Computed values

orthorhombic NiCeGe3 in Fmm2; HSE06 hybrid DFT; computed energy gap 0.00 eV; vs expt.: NiCeGe3 (Cmmm): band gap = 0 eV (a metal, no gap)
Li2Ba2ZrSe4S in Cm; PET-OMat-S (machine-learned potential); highest Gamma-point phonon wavenumber of the calculated cell 386.7 1/cm; mixing energy relative to Li2Ba2ZrS5 and Li2Ba2ZrSe5 in the C2/m structure 7.807 meV/atom
tetragonal Al2Zr2Sc4ON in I4/mmm; r2SCAN meta-GGA; formation energy from the elements -1.32 eV atom⁻¹
SrCuSbF in P4/nmm; r2SCAN meta-GGA; density of states within about 0.2 eV of the Fermi energy 0.237 states/eV per atom
rhombohedral Sc2SbAsO6 in R3m, under biaxial strain of -1.6% in the (10-10) plane; r2SCAN meta-GGA; computed energy gap 4.17 eV
trigonal TlScGeF6 in P312; r2SCAN meta-GGA; atomic volume 18.6 A^3/atom
orthorhombic Ba4SeS2Te in Pmmm; HSE06 hybrid DFT; computed energy gap 2.64 eV
trigonal Cu2ScCaSi2 in P-3m1, at the lattice parameters of CaScCu2Ge2; DFT (PBEsol); computed energy gap 0.00 eV
GaAl3SbAs3 in R3m, -3.6% uniaxial strain along [1-100], other dimensions held; HSE06 hybrid DFT; computed lowest direct band-gap energy E_dir 1.327 eV; strain energy E_s 13.64 meV/atom; uniaxial stress (tension positive) -5.076 GPa
Sc2MoAl3 in R-3m; DFT-LDA; density of states within about 0.2 eV of the Fermi energy 0.806 states/eV per atom
monoclinic MnLiO2 in P2/c; HSE06 hybrid DFT; highest spin moment of any atom 3.423 Bohr magnetons; vs expt.: MnLiO2 (Pmmn): ordered moment = 3.69 μB (for Mn, at 11 K, by neutron diffraction, on a powder)
monoclinic Hg4Mg2Se5S in Cm; HSE06 hybrid DFT; mean S–neighbor distance (4 nearest neighbors) 2.522 Å; mean Se–neighbor distance (4 nearest neighbors) 2.644 Å
Ta5Pt2 in I4/mmm; SevenNet-0 (machine-learned potential); formation energy from the elements -0.34 eV atom⁻¹
tetragonal NiMgO2 in I41/amd, under biaxial strain of +1% in the (001) plane; r2SCAN meta-GGA (remark: not the ground state); highest spin moment of any atom 1.688 Bohr magnetons; strain energy E_s 2.140 meV/atom; mean biaxial stress (tension positive) 3.637 GPa
trigonal SnZrHfS6 in P312; r2SCAN+D3(BJ); formation energy from the elements -1.40 eV atom⁻¹
tetragonal Mo2LaSi2C in P4/mmm; DFT-LDA; lowest Γ-point phonon frequency excluding acoustic modes (imaginary reported as negative) 129.7 1/cm